Calculated properties

CaFe2AsN in Cmcm by DFT (r2SCAN) => electrons per atom (filled shells, Fe 3d) 6.6, band centre from the Fermi level (filled shells, Fe 3d) -3.12 eV, electrons per atom (filled shells, As 4s) 1.6, band centre from the Fermi level (filled shells, As 4s) -12.28 eV, electrons per atom (filled shells, As 4p) 4.2, band centre from the Fermi level (filled shells, As 4p) -4.31 eV
YIn3Te4 in R-3m by r2SCAN+rVV10 => mean Bader basin volume (Y) 16.7 Å³, mean Bader basin volume (In) 25.2 Å³, mean Bader basin volume (Te) 40.2 Å³
Ca4BiS2 in Cmcm by r2SCAN+rVV10 => volume 28 Å³ per atom
KCe2Br7 in Cmmm by hybrid DFT (HSE06) => calculated least direct gap 4.39 eV
Sb2Te2S in R-3m by r2SCAN + SOC => r2SCAN gap with the coupling 0.00 eV
BiIBr4 in C2/c by r2SCAN shifted to the HSE06 gap + SOC => calculated onset above band gap 0.28 eV, onset of direct absorption at 10 per μm 2.91 eV, direct absorption at 589 nm 0.00 per μm, efficiency of an ideal solar cell 0.5 μm thick by direct absorption 13.9 %
Ba2Au4AlSn3 in P-4m2 by DFT (r2SCAN) => electrons per atom (filled shells, Sn 5s) 1.6, band centre from the Fermi level (filled shells, Sn 5s) -7.38 eV, electrons per atom (filled shells, Sn 5p) 3.2, band centre from the Fermi level (filled shells, Sn 5p) -2.82 eV
Li2MnHfO4 in I-4m2 by r2SCAN+U => magnetic moment 0.0 μB per atom
Ba2MnSi2O7 in P-42_1m by hybrid DFT (HSE06) => sizes of the largest moments within atomic spheres (Mn) 4.10 μB; vs experiment: ordered moment 4.1 μB (powder, for Mn, neutron diffraction at 0.53 TN)
HgRuF6 in P-1 by DFT (r2SCAN) => effective density of valence states at 300 K 3.1e+20 per cm³, distance to the next valence band of its spin 2.69 eV, distance to the valence top of the other spin 0.70 eV
Bi2NiRhO6 in P2_1/c by r2SCAN+U => calculated band gap with spin-orbit coupling 0.00 eV
mercury(I) fluoride in I4/mmm by r2SCAN+rVV10 => electrons per atom (filled shells, Hg 5d) 9.9, band centre from the valence band top (filled shells, Hg 5d) -4.96 eV, electrons per atom (filled shells, F 2p) 5.7, band centre from the valence band top (filled shells, F 2p) -3.29 eV
CsCdInF6 in Imma by DFT (r2SCAN) => electrons per atom (filled shells, Cs 5p) 6.0, band centre from the valence band top (filled shells, Cs 5p) -5.68 eV, electrons per atom (filled shells, Cd 4d) 9.9, band centre from the valence band top (filled shells, Cd 4d) -4.89 eV, electrons per atom (filled shells, In 5s) 0.4, band centre from the valence band top (filled shells, In 5s) -5.10 eV
Ag2Au3Zn2 in Immm by DFT (r2SCAN) => resistivity times mean free path along worst axis 15.2 ×10⁻¹⁶ Ω m²
ScRhSi2 in Pnma by DFT (r2SCAN) (remark: metallic, and in good metals electrons carry most of the heat) => electronic thermal conductivity by Wiedemann Franz at 300 K 18 W/(m K), bulk over shear modulus 1.60, longitudinal sound speed 6.99 km/s, transverse sound speed 4.08 km/s, mean sound speed 4.52 km/s, Debye temperature 545 K, minimum lattice thermal conductivity 1.4 W/(m K)
C14H10CdN6Zn in Cccm by hybrid DFT (HSE06) => calculated least direct gap 5.20 eV, calculated band gap with spin-orbit coupling 5.20 eV
C14H14MnN2O5S2 in C2/c by r2SCAN+rVV10 => electron mass (at 18° from [101]) 1.6 m_e, electron mass (along b) 3.1 m_e, electron mass (at 17° from [10−1]) 4.1 m_e
KMg3In2 in Immm by DFT (r2SCAN) => resistivity times mean free path along worst axis 28.2 ×10⁻¹⁶ Ω m²
WSb2O6 in P-1 by DFT (r2SCAN) => electron mass (at 4° from [110]) 0.45 m_e, electron mass (at 4° from [1−10]) 0.70 m_e
CaLa6Mg5 in Cmmm by DFT (r2SCAN) => mean Bader charge (Ca) 0.93 e, mean Bader charge (La) 0.54 e, mean Bader charge (Mg) -0.83 e
NaSn2(PO4)3 in R-3 by DFT (r2SCAN) => hole mass (in the ab plane) 15 m_e, hole mass (along c) 9.7 m_e
Mn7F18 in P-1 by r2SCAN+U => bulk modulus 27 GPa
CaHfAsP in R3m by hybrid DFT (HSE06) => calculated band gap 0.0 eV
Zr3Cu2Zn in P4/mmm by DFT (r2SCAN) => width of hyperbolic range 0.00 eV, mean interband ε2 from 800 to 2500 nm 38